SiO2 (Cc, No. 9) / PBEsol / Debye temperature (elastic): 408.5 K; vs measured: SiO2 (hexagonal): Debye temperature = 602 K (from elastic constants)
Lu (P63/mmc) / PBEsol / Debye temperature (elastic): 199.9 K; vs measured: Debye temperature = 166 K (298 K)
ordered CsI0.75Cl0.25 (Im-3m, No. 229) / PBE / Debye temperature (elastic): 126.9 K
alpha-MoB2 (P6/mmm) / r2SCAN / Debye temperature (elastic): 778.4 K; vs measured: MoB2 (phase not stated): Debye temperature = 534 K (calorimetric, low temperature, acoustic modes only convention, low-temperature heat capacity)
NbMoN (P3m1, No. 156) / r2SCAN / Debye temperature (elastic): 444.0 K
Cu3LaAl2O6 (C2/m, No. 12) / SevenNet-l3i5 (machine-learned potential) / Debye temperature (elastic): 459.2 K
TaSiC2 (P3m1) / PBEsol / Debye temperature (elastic): 514.8 K
ordered Cs0.75Na0.25Cl (Pm-3m, No. 221) / PBEsol / Debye temperature (elastic): 151.8 K
ordered Cs0.5Na0.5Cl (P4/mmm, No. 123) / PBEsol / Debye temperature (elastic): 176.8 K
FeAs2 (Pnnm, No. 58) / PBEsol / Debye temperature (elastic): 534.1 K; vs measured: Debye temperature = 510 K (single crystal, calorimetric, specific heat)
Ru2Ir (P-3m1) / PBEsol / Debye temperature (elastic): 533.6 K
epsilon-TiH2 / r2SCAN / Debye temperature (elastic): 439.4 K
PbHCl (P4/nmm, No. 129) / PBEsol / Debye temperature (elastic): 219.5 K
defect chalcopyrite CdGa2Se4 / PBEsol / Debye temperature (elastic): 220.2 K
MgPt (P-6m2) / PBEsol / Debye temperature (elastic): 257.2 K
ordered Sc0.25Ga0.75N (Cm, No. 8) / PBEsol / Debye temperature (elastic): 542.5 K
LaPdPb2 (P4/mmm) / PET-OMAD-S (machine-learned potential) / Debye temperature (elastic): 156.9 K
SrPbSe2 (P4/mmm, No. 123) / PBEsol / Debye temperature (elastic): 218.9 K
ordered AlP0.5As0.5 (P-4m2, No. 115) / PBEsol / Debye temperature (elastic): 443.9 K
TaNb2 (I4/mmm, No. 139) / PBE / Debye temperature (elastic): 261.0 K
Au (Fm-3m) / PBEsol / Debye temperature (elastic): 146.1 K; vs measured: Debye temperature = 170 K (3-layer polytype, calorimetric, Debye curve fitted where Cm = half of 3R)
IrCu (P4/mmm, No. 123) / r2SCAN / Debye temperature (elastic): 312.4 K
AgCuIn (F-43m, No. 216) / r2SCAN / Debye temperature (elastic): 162.1 K
SrMg2Sb2 (C2/m, No. 12) / PET-OMAD-S (machine-learned potential) / Debye temperature (elastic): 260.3 K